Simulation summary

Crystal, Symmetry, System, Theory, Remark, Result, measured
Hg2 Mg1 Te6 Zn3, #25, external pressure of 2 GPa, HLE17, -, me* 0.11 mₑ, -
Co8 Fe2 Nb1 W1, #115, -, N12, -, density of states within about 0.4 eV of the Fermi energy 1.408 states/eV per atom; near-EF spin polarization -49.16 %; largest local magnetic moment (spin contribution) 2.505 μ_B, -
Li1 Ni1 Sc1 Si1, #216, -, MACE-MPA-0 (machine-learned potential), -, lowest zone-centre optic mode frequency (negative when imaginary) 192.6 cm-1, -
Pd2B, P63/mmc, -, DFT (r2SCAN), -, formation energy from the elements -0.1 eV per atom, -
ZrVNi2Ge4, P4mm, on the lattice of ZrTiNi2Ge4, DFT-PBEsol, -, calculated VBM–CBM gap 0.0 eV, -
Cu1 O1, #131, ε_biax = +1.5% in the (110) plane, DFT-PBEsol, -, volume 11 Å^3/atom, unstrained Cu1 O1 (C2/c): volume 10.13 Å³/atom (diffraction)
Cr1 Cu5, #12, -, PBEsol+SOC, -, magnetic moment per atom 0.0 μ_B/atom, -
Pt6 Sn1 Sr2, #12, -, SOGGA11, -, volume 20 Å^3/atom, -
Co6 Fe5 Ga1, #65, -, MACE-MPA-0 (machine-learned potential), -, arithmetic mean of the Voigt and Reuss shear moduli 106.5 GPa; E_Hill 272.4 GPa; Poisson's ratio νH in the Hill approximation 0.279; vL (polycrystal) 6.479 km s⁻¹; S-wave velocity of the polycrystalline material 3.587 km s⁻¹; elastic Debye temperature θD 523.4 K, -
Mo2NbSnS8, Amm2, -1.6% uniaxial strain along [001], HSE12, -, calculated VBM–CBM gap 0.0 eV, -
Al1 La1 O3, #156, -, DFT-PBEsol, -, formation energy from the elements -2.9 eV per atom, La2Al2O6 (R-3c): formation enthalpy -3588 kJ/mol (298 K)
kesterite-type Cu2ZnGeTe4, -, -, rSCAN, doubtful: the gap is so narrow that the bands may be crossed or inverted, calculated VBM–CBM gap 0.0 eV, -
Al2 Au6 Ir1 Ni3, #156, -, PET-OMat-S (machine-learned potential), -, formation energy from the elements -0.1 eV per atom, -
Ti4GaC2Se, P-6m2, -, DFT (r2SCAN), -, formation energy from the elements -1.0 eV per atom, -
Ga1 Hf2 N1, #160, -, RPA@PBEsol, doubtful: it includes the strain energy of another functional's geometry, formation energy from the elements -1.1 eV per atom, -
MgSn2As2, R-3m, -, hybrid DFT (HSE06), -, formation energy from the elements -0.2 eV per atom, -
ordered Hf0.5Zr0.5Mn2, #216, parallel spin alignment, DFT (LDA), -, calculated VBM–CBM gap 0.0 eV, -
Mn1 Pt4 Ru5, #123, -, hybrid DFT (HSE06), not the ground state; doubtful, density of states within about 0.2 eV of the Fermi energy 0.823 states/eV per atom, -
S8 Sn2 Ta1 Zr1, #10, -, SCAN+rVV10, -, density of states within about 0.4 eV of the Fermi energy 0.196 states/eV per atom, -
B2 Ce2 Cu1 Rh5, #139, -, DFT-PBEsol, -, volume 15 Å^3/atom, -
Fe2MnPd, Fm-3m, -, PBEsol+DMFT, -, maximum dynamically screened moment of a d shell in the paramagnetic state 3.433 μ_B; max. instantaneous d moment 3.623 μ_B, -
ordered In0.125Al0.875As, #25, -, DFT (r2SCAN), doubtful, directionally averaged hole effective mass (harmonic mean) 0.278 mₑ, -
Al1 Co3 Rh3 Ta1, #38, shear strain of +2.25% between the [001] and [010] directions, DFT-PBEsol, -, density of states within about 0.2 eV of the Fermi energy 0.949 states/eV per atom; strain-induced change in total energy 2.319 meV/atom; shear stress σs 2.594 GPa, -
Ag3 As1 O4, #161, [11-20] axis strained uniaxially by +1%, hybrid DFT (HSE06), -, volume 15 Å^3/atom, unstrained Ag3 As1 O4 (P-43n): volume 14.31 Å³/atom (diffraction)